Simulation summary

r²SCAN predicts that CrOs [Pm-3m] has a density of 14.95 g/cm³, an energy above competing phases of 212 meV/atom, a cohesive energy of 5.59 eV/atom and a states at Fermi level of 1.11 per eV per atom.

HSEsol gives SrIn2P2 [#194] a formation energy of -0.72 eV/atom.

r²SCAN predicts that CsIn3O5 [#62] has a calculated least direct gap of 2.26 eV.

r²SCAN predicts that Gd4PdO7 [C2/m] has a calculated least direct gap of 1.30 eV.

r²SCAN predicts that NaNiMn2O6 [#63] has a formation energy of -1.82 eV/atom.

r2SCAN+U gives LiMn2Cr3O8 [R3m] a largest atomic moment of 3.96 μB, a magnetisation of 0.56 T and a lead of parallel spins over the best other order of -10 meV per magnetic atom.

HSE predicts that Ba2ThHfO6 [R-3] has a calculated least direct gap of 6.03 eV.

r²SCAN predicts that BaAg2SnSe4 [#121] has a density of 5.76 g/cm³ and a cohesive energy of 3.50 eV/atom. Experiment gives BaAg2SnSe4 (orthorhombic, I222) a density of 5.941 g/cm³ (calculated from X-ray cell).

r2SCAN+rVV10 gives Li2PtSe2 [#12] a density of 6.62 g/cm³ and a cohesive energy of 3.90 eV/atom.

r2SCAN+rVV10 predicts that KVBr3 [P63/mmc] has a largest atomic moment of 2.47 μB, a magnetisation of 0.00 T and a lead of parallel spins over the best other order of -134 meV per magnetic atom.

r²SCAN gives LaBeAl [#187] a largest atomic moment of 0.19 μB, a magnetisation of 0.14 T, a size of the spin polarisation at Fermi level of 17 % and a lead of parallel spins over the best other order of 55 meV per magnetic atom.

GGA-PBE predicts that HfPt4Cu [#123] has a magnetic moment of 0.00 μB/atom.

r2SCAN+rVV10 gives Rb2Mg2AsP [#38] a formation energy of -0.77 eV/atom.

r²SCAN predicts that Fe2IrSi [#215] has a volume of 12.1 Å³/atom.

GGA-PBEsol predicts that Au2TiIn [Fm-3m] has a density of 13.09 g/cm³ and a states at Fermi level of 0.51 per eV per atom.

GGA-PBE gives Mn3O2S [Cc] a volume of 14.6 Å³/atom.

r²SCAN gives Ni2CoSe3 [#193] a density of 7.16 g/cm³, an energy above competing phases of 50 meV/atom, a cohesive energy of 3.89 eV/atom and a states at Fermi level of 0.37 per eV per atom.

r²SCAN predicts that GdThSi4 [#191] has a magnetic moment of 0.00 μB/atom.

r2SCAN+U gives FeSbOF6 [#9] a magnetic moment of 0.00 μB/atom.

r²SCAN gives C11b Ti2Pd a calculated band gap of 0.00 eV.

HSE gives Be6B2O9 [#1] a bulk modulus in HSE06 of 221 GPa, a shear modulus in HSE06 of 165 GPa and a Young's modulus in HSE06 of 396 GPa.

r2SCANh predicts that Sr2CrOsO6 [P4/mcc] has a magnetic moment of 0.00 μB/atom. Experiment gives Sr2CrOsO6 (R-3) a saturation moment per atom of 0.022 μB (polycrystal, 4.5 K, vibrating-sample magnetometry up to 35 T).

HSE gives Li2SrP4O12 [#5] a volume of 13.6 Å³/atom.

a fit to the RPA's screening (on r2SCAN's bands) gives Na2Mg(CO3)2 [R-3] an inverse range of the screening of 1.46 Å⁻¹.